r2SCAN predicts that Fe2AlGeSi (Pmma) has an atomic volume of 12.6 Å³/atom.
HSE06+D3 predicts that Mo$_{17}$PtS$_{36}$ (Amm2, orthorhombic) has a formation energy from the elements of -0.86 eV/atom.
r2SCAN predicts that the (110) surface of Rb2GeW3O12 (P4332) has a specific surface energy of 0.77 J/m2.
r2SCAN+rVV10 gives Cs$_2$HgS$_4$Sn (C2/c, monoclinic) a magnetic moment of 0.00 μ_B/atom.
PBEsol predicts that ScTi4N4 (C2/m) has a bulk modulus of 226 GPa.
r2SCAN predicts that FeOs (Pm-3m) has a theoretical density of 15.78 g/cm³, an energy above the lowest-energy combination of other phases of 134 meV per atom, a cohesive energy of the solid of 6.26 eV/atom and a DOS at the Fermi level of 0.76 per eV per atom.
r2SCAN gives the (131) surface of LaAl3 (Cmcm) a workfunction of 3.90 eV.
r2SCAN+U predicts that Mg4MnO5 (I4/m) has a theoretical density of 3.98 g/cm³ and an energy above the lowest-energy combination of other phases of 18 meV per atom.
r2SCAN gives Ga$_2$N$_2$Zr$_3$ (P$\bar{3}$m1, trigonal) an atomic volume of 15.7 Å³/atom.
r2SCAN gives a (10$\bar{1}$2)-oriented C$_5$Mo$_3$Zr$_2$ surface (P$\bar{6}$m2, hexagonal) a specific surface energy of 2.61 J/m2.
r2SCAN+rVV10 gives Bi$_{30}$In$_{32}$OSn$_2$ (Pm, monoclinic) a bulk modulus of 35 GPa.
r2SCAN gives Rh$_6$SiY$_2$ (Fm$\bar{3}$m, cubic) a bulk modulus of 176 GPa.
r2SCAN+rVV10 predicts that C$_3$ScZr$_3$ (C2/m, monoclinic) (remark: the magnetic order is undecided) has a magnetic moment of 0.04 μ_B/atom.
r2SCAN predicts that gadolinium vanadate (GdVO$_4$) (Ia$\bar{3}$d, cubic) (remark: the magnetic order is undecided) has a largest local moment of 6.89 μB, a J$_s$ of 0.00 T and an energy of the lowest non-ferromagnetic order relative to the ferromagnetic state of 0.0 meV per magnetic atom.
r2SCAN predicts that a (001)-oriented Pt$_4$Si surface (I4$_1$/amd, tetragonal) has a workfunction of 5.59 eV.
HSE06 predicts that Cl$_3$LiZn (R$\bar{3}$, rhombohedral) has a theoretical direct gap E$_g$^dir of 5.97 eV, a theoretical density of 3.00 g/cm³ and an energy above the lowest-energy combination of other phases of 70 meV per atom.
r2SCAN predicts that Bi$_2$CdO$_6$ (P$\bar{3}$1m, trigonal) has a theoretical band gap E$_g$ of 0.42 eV.
r2SCAN gives O$_7$Pb$_2$Zr$_2$ (Imma, orthorhombic) (no spin) a theoretical density of 7.62 g/cm³ and a cohesive energy of the solid of 5.71 eV/atom.
r2SCAN predicts that Ni$_3$Sb (Cmcm, orthorhombic) has a bulk modulus of 158 GPa.
NEVPT2 gives GaINa$_2$O$_6$ (P2$_1$/c, monoclinic) a Cr³⁺ ⁴T2 band energy of 1.66 eV and an E(⁴T_1(F)) of Cr³⁺ of 2.59 eV.
r2SCAN predicts that BaMn4FeGe3 (P4/mmm) has a surface energy of the most stable facet and termination of 0.71 J/m2.
r2SCANh predicts that AuInO$_2$ (R$\bar{3}$m, rhombohedral) has a formation energy from the elements of -1.17 eV/atom.
r2SCAN predicts that strontium germanate (SrGeO$_3$) (I4$_1$/a, tetragonal) has an atomic volume of 13.4 Å³/atom. When SrGeO3 (C2/c) is measured, the volume is 15.91 Å³/atom (293 K, diffraction).
r2SCAN predicts that Hf2Co2SbAs (I-42d) has a theoretical density of 10.83 g/cm³, an energy above the lowest-energy combination of other phases of 28 meV per atom and a cohesive energy of the solid of 5.33 eV/atom.
PBEsol predicts that a (10$\bar{1}$7)-oriented AcRaS$_2$ surface (R$\bar{3}$m, rhombohedral) has a specific surface energy of 0.61 J/m2.
r2SCAN gives Sc2SiAs (I41/amd) a theoretical band gap E$_g$ of 0.00 eV.
HSE06 gives CrRb$_3$Se$_4$ (Pnma, orthorhombic) a theoretical band gap E$_g$ of 0.78 eV.
r2SCANh gives Ag$_{16}$Al$_7$B$_8$BiSe$_{32}$ (P1, triclinic) a theoretical band gap E$_g$ of 2.08 eV.
HSE06 gives BeCuLiS$_4$Sn (Pc, monoclinic) a formation energy from the elements of -0.84 eV/atom.
r2SCAN predicts that GdLaLi$_2$Nb$_{20}$O$_{32}$ (P1, triclinic) has a theoretical density of 6.11 g/cm³, an energy above the lowest-energy combination of other phases of 92 meV per atom and a cohesive energy of the solid of 6.70 eV/atom.
QSGW with the vertex predicts that HgTe$_3$Zn$_2$ (Imm2, orthorhombic) has a vertex-corrected QSGW band gap of 1.67 eV and a minimum direct band gap from QSGW with vertex corrections of 1.67 eV.
r2SCAN+rVV10 predicts that γ-aluminum oxyhydroxide (Cmc2$_1$, orthorhombic) has a magnetic moment of 0.00 μ_B/atom.